Computed values

Task: estimate the r²SCAN+rVV10 result for nitrogen on the carbon site in triclinic CSi7 (P-1) (on 1 of 4 sublattice sites).
Answer: substitution energy E_sub -0.8 eV

Q: What does DFT (PBEsol) give for nitrogen on the oxygen site in orthorhombic CuOSY (Pmm2) (1 in every 8, with +1.6% equibiaxial strain parallel to (001) in the ordered crystal's frame)?
A: The total spin moment ms of the cell is 0.932 μ_B and the highest spin magnetic moment among all atomic sites is 0.270 μ_B.

Task: estimate the DFT (PBE) result for C substituting for N (site 4 of 4) in alpha-Si3N4 (P31c) (1 in 16).
Answer: total spin moment ms of the cell 1 μ_B and highest spin magnetic moment among all atomic sites 0.230 μ_B

Task: estimate the vdW-DF-cx result for a (100)-oriented surface of tetragonal BiSbSr4 (I4mm) (5.0 Å thick film).
Answer: theoretical minimum direct band gap 0.321 eV

Q: What does DFT (PBEsol) give for a neutral oxygen vacancy defect (site 4 of 6) in orthorhombic HfO8Zr3 (Amm2) (24-atom cell, chemical potentials of the pure elements)?
A: The formation energy E_f is 6.0 eV.

Task: estimate the DFT (r2SCAN) result for orthorhombic GeHf2O8Zr (Pmm2).
Answer: directional harmonic mean hole mass ⟨1/mh*⟩⁻¹ 3.215 mₑ

Q: What does DFT (r2SCAN) give for a neutral zinc vacancy defect in tetragonal zinc chromite (I41/amd) (calculated in a cell of 28 atoms)?
A: The total spin moment ms of the cell is 0.000 μ_B and the highest spin magnetic moment among all atomic sites is 2.338 μ_B.

Task: estimate the AM05 result for tetragonal Al2CuNi (P4/mmm).
Answer: average DOS within approximately ±0.2 eV of the Fermi level 0.225 states/eV per atom and mean carrier speed at the Fermi energy 8.780 10⁵ m/s

Task: estimate the DFT (LDA) result for a (001)-oriented surface of tetragonal CuO4Sr2 (I4/mmm) (6.0 Å thick film).
Answer: theoretical VBM–CBM gap 0.0 eV

Q: What does DFT (PBE) give for the (10-10) surface of HfZrC2 (R-3m) (5.7 Å film)?
A: The average DOS within approximately ±0.2 eV of the Fermi level is 0.640 states/eV per atom.

Q: What does PET-OMat-S+D3(BJ) (machine-learned potential) give for iodine on the tellurium site in trigonal STeW (P-3m1) (1 in every 8, with -2.25% equibiaxial strain parallel to (0001) in the ordered crystal's frame)?
A: The substitution energy E_sub is 0.7 eV.

Task: estimate the HSE06@PBE result for a (110)-oriented surface of cubic aluminium nitride (F-43m) (4.6 Å thick film).
Answer: theoretical VBM–CBM gap 2.9 eV
When bulk AlN (zincblende, F-43m) is measured, the band gap is 5.34 eV.

Task: estimate the DFT (PBE) result for neutral palladium on the germanium site (next to 6 Pd and 3 Ti) in trigonal GePdTi (P31m) (27-atom cell, chemical potentials of the pure elements) (remark: doubtful: it includes the strain energy of another functional's geometry).
Answer: formation energy E_f 1.4 eV

Task: estimate the PBE+D3(BJ) result for chlorine on the selenium site (site 2 of 3) in monoclinic SSe3W2 (C2/m) (16.7% Cl-doped).
Answer: length of lattice vector a 26.07 angstrom, b-axis lattice constant 3.222 angstrom, lattice constant c 5.573 angstrom, average nearest-neighbor distance at the 3-coordinate dopant site 2.542 angstrom and relative change in mean atomic volume -0.789 %

Task: estimate the vdW-DF result for tantalum on the zirconium site in hexagonal zirconium(III) chloride (P63/mcm) (on 1 of 6 sublattice sites) (remark: doubtful).
Answer: average DOS within approximately ±0.4 eV of the Fermi level 0.384 states/eV per atom

Q: What does DFT (PBEsol) give for nitrogen on the sulfur site (site 3 of 7) in rhombohedral cadmium monosulfide (R3m) (4.76% N-doped) (remark: doubtful)?
A: The total spin moment ms of the cell is 0.332 μ_B and the highest spin magnetic moment among all atomic sites is 0.093 μ_B.

Q: What does PBE+D3(BJ) give for a two-dimensional crystal of orthorhombic MoSSe (Imm2) (thickness of 2 layers)?
A: The ionisation energy is 5.2 eV.

Q: What does hybrid DFT (HSE06) give for the (110) surface of rock-salt CaTe (Fm-3m) (8.9 Å film)?
A: The E_vac − E_CBM is 2.4 eV.
In experiments on CaTe (Fm-3m), the electron affinity is 3.53 eV (temperature dependence of conductivity and thermionic emission).

Q: What does DFT (r2SCAN) give for monoclinic C2Hf3Si2Zr (Pm)?
A: The average DOS within approximately ±0.4 eV of the Fermi level is 0.256 states/eV per atom.

Task: estimate the optB88-vdW result for trigonal Mo2S7SeTa2 (P3m1).
Answer: average DOS within approximately ±0.4 eV of the Fermi level 0.340 states/eV per atom

Q: What does GLLB-SC give for the (110) surface of GaB2As3 (Cmc21) (5.4 Å film)?
A: The theoretical minimum direct band gap is 1.674 eV.

Task: estimate the rVV10 result for neutral sulfur on the tungsten site in hexagonal MoNbS8W2 (P-6m2) (36-atom cell, chemical potentials of the pure elements).
Answer: formation energy E_f 5.6 eV

Task: estimate the PET-OMat-S (machine-learned potential) result for a (11-20)-oriented surface of rhombohedral AgAl (R-3m) (5.8 Å thick film).
Answer: surface energy per unit area 0.8 J/m2

Q: What does DFT (PBE) give for a (11-20)-oriented surface of rhombohedral Cd5STe4 (R3m) (9.2 Å thick film)?
A: The theoretical VBM–CBM gap is 1.3 eV.

Task: estimate the PBE+D3(BJ) result for a sheet of WMoS4 (Cm) (1 layer).
Answer: formation energy per atom -0.9 eV per atom

Task: estimate the DFT (PBEsol) result for hexagonal N2NbV (P-6).
Answer: average DOS within approximately ±0.4 eV of the Fermi level 0.240 states/eV per atom

Task: estimate the SCAN result for YNbO4 (P2/c).
Answer: average electron effective mass 2.00 mₑ

Q: What does PW91 give for the (10-10) surface of hcp Al (P63/mmc) (14.8 Å film) (remark: doubtful: it includes the strain energy of another functional's geometry)?
A: The surface energy per unit area is 0.8 J/m2.
In the lab, Al (Fm-3m) shows a mean surface energy of 1.08 J/m² (solid at melting point).

Task: estimate the SevenNet-0 (machine-learned potential) result for BaSrRuSnO6 (I-4).
Answer: formation energy per atom -2.0 eV per atom

Task: estimate the PET-MAD-S 1.6 (machine-learned potential) result for TiMo2RuN2 (Imm2).
Answer: mean atomic volume 12 Å³ per atom

Task: estimate the WC result for cubic Cl6Cs2GaK (F-43m).
Answer: average electron effective mass 0.51 mₑ

Q: What does DFT (PBEsol) give for a (10-10)-oriented surface of hexagonal C6Li (P6/mmm) (3.7 Å thick film)?
A: The electron work function is 6.3 eV.